With r2SCAN, we obtain for DyCo2NiB2 (Cmmm) a V/N of 10.8 Å³ per atom.
Calculations on sodium bismuthate (C2/m) with r2SCAN+rVV10 yield a V/N of 14.8 Å³ per atom. Experimentally, NaBiO3 (R-3) has a volume of 14.30 Å³/atom (diffraction).
Calculations on Li2Ba2LaP2 (R-3m) with r2SCAN yield a V/N of 30.2 Å³ per atom.
Calculations on Bi2HgS4 (C2/m) with r2SCAN+rVV10 yield a V/N of 27.4 Å³ per atom.
With r2SCAN+rVV10, we obtain for SrSn3S4 (R3) a V/N of 26.4 Å³ per atom.
Calculations on BaBeO5Y2 (I4/mcm) with r2SCAN yield a V/N of 12.4 Å³ per atom.
Calculations on InKO2 (R-3m) with r2SCAN yield a V/N of 14.5 Å³ per atom.
With r2SCAN, we obtain for AsBa3Rh (P3m1) a V/N of 35.8 Å³ per atom.
Calculations on yttrium cobaltite (P21/m) with r2SCAN+U yield a V/N of 11.4 Å³ per atom.
Calculations on TlNi2S2 (I4/mmm) with PBE yield a V/N of 18.7 Å³ per atom. Experiment gives it a volume of 18.36 Å³/atom (diffraction).
With r2SCAN+rVV10, we obtain for barium uranate (P-1) a V/N of 18.6 Å³ per atom.
Calculations on ErPt (Pnma) with r2SCAN yield a V/N of 21.2 Å³ per atom.
Calculations on BaPd (Pm-3m) with r2SCAN yield a V/N of 29.0 Å³ per atom.
Calculations on PbRh6Si4 (P-6m2) with PBE yield a V/N of 14.8 Å³ per atom.
Calculations on plutonium monosulfide (R-3m) with r2SCAN yield a V/N of 22.2 Å³ per atom. Experiment gives PuS (Fm-3m) a volume of 21.21 Å³/atom (diffraction).
Calculations on BaBe3O4 (P-62c) with r2SCAN yield a V/N of 10.8 Å³ per atom.
Calculations on Ni3Sr (R-3m) with r2SCAN yield a V/N of 15.4 Å³ per atom.
Calculations on BiPO4 (Cmcm) with r2SCAN yield a V/N of 14.3 Å³ per atom. As measured, BiPO4 (P21/m) has a volume of 13.44 Å³/atom (diffraction).
With r2SCAN, we obtain for potassium sodium hexafluorosilicate (F-43m) a V/N of 13.8 Å³ per atom. As measured, KNaSiF6 (Pnma) has a volume of 13.94 Å³/atom (diffraction).
Calculations on Sc2Hf (Cmcm) with r2SCAN yield a V/N of 23.7 Å³ per atom.
With PBE, we obtain for Sr2Ir2Al (C2/c) a V/N of 23.5 Å³ per atom.
Calculations on NiO4Pd (P2/m) with r2SCAN+rVV10 yield a V/N of 9.4 Å³ per atom.
Calculations on molybdenum diphosphide (Cmc21) with r2SCAN yield a V/N of 14.8 Å³ per atom.
With r2SCAN, we obtain for Cs3TlV2O6F2 (C2) a V/N of 21.4 Å³ per atom.